Simulation summary

compound; symmetry; case; method; remark; result; lab value
SrCaN; P2/m; -; PET-OMat-S (machine-learned potential); -; volume per atom 26.8 Å³/atom; -
B11 TiCu; -; -; PET-OMAD-S (machine-learned potential); -; volume per atom 13.8 Å³/atom; volume 14.22 Å³/atom (diffraction)
Ga4P2NAs; Ima2; -; GGA-PBE; doubtful: it includes the strain energy of another functional's geometry; formation enthalpy -0.25 eV/atom; -
In7Sb7S7PTe13; R3; -; DFT-LDA; -; calculated energy gap between occupied and unoccupied states 0.000 eV; -
ordered In0.5Ga0.5As; P3m1; Ga_As⁰ (next to 4 In), 32-atom simulation cell, with respect to the elemental phases; revTPSS; doubtful: it includes the strain energy of another functional's geometry; formation energy 1.45 eV; -
NbW2Mo2; C2/m; -; MACE-MPA-0 (machine-learned potential); -; formation enthalpy -0.06 eV/atom; -
Pd3Ru; P6_3/mmc; -; GGA-PBEsol; -; "density of electronic states g(E) within roughly 0.4 eV on either side of the Fermi level 1.479 states/eV per atom; electron spin polarization in an energy window around EF 0.50 %; maximum spin magnetic moment on a single atom 1.004 μB"; -
alpha-Si3N4; P31c; Se_N (site 3 of 4), site fraction 1/16; AM05; -; "calculated width of the largest electronic gap close to EF 2.065 eV; calculated energy gap between occupied and unoccupied states 0.299 eV"; undoped Si3N4 (P31c): optical gap 5.6 eV (powder, diffuse reflectance edge)